Relaxed structures from a DFT study of rutile GeO2 (P42/mnm) with Hf on 6.25% of the Ge sites (2.2×10²¹ cm⁻³); periodic array of neutral dopants, at the undoped r2SCAN lattice

They can include metastable forms, forms that only their symmetry keeps from distorting, and reference structures, such as a clean host or a free molecule. Many lattices were held, and may come from another functional.

A doped cell (Ge15HfO32), relaxed in r2SCAN on the undoped crystal's lattice:
{"group": "Fmmm", "cell": {"a": 11.48, "b": 12.478, "c": 12.478}, "sites": [["Ge", "4b", 0, 0, 0.5], ["Ge", "8c", 0, 0.25, 0.25], ["Ge", "8f", 0.25, 0.25, 0.25], ["Ge", "8g", 0.2461, 0, 0.5], ["Ge", "16n", 0.1265, 0, 0.2512], ["Ge", "16o", 0.1254, 0.2455, 0.5], ["Hf", "4a", 0, 0, 0], ["O", "8h", 0, 0.1487, 0.5], ["O", "8h", 0, 0.162, 0], ["O", "16k", 0.25, 0.0984, 0.25], ["O", "16m", 0, 0.0966, 0.2469], ["O", "16n", 0.1236, 0, 0.4025], ["O", "16n", 0.1359, 0, 0.1015], ["O", "16o", 0.249, 0.1529, 0], ["O", "32p", 0.1248, 0.2484, 0.3472]]}
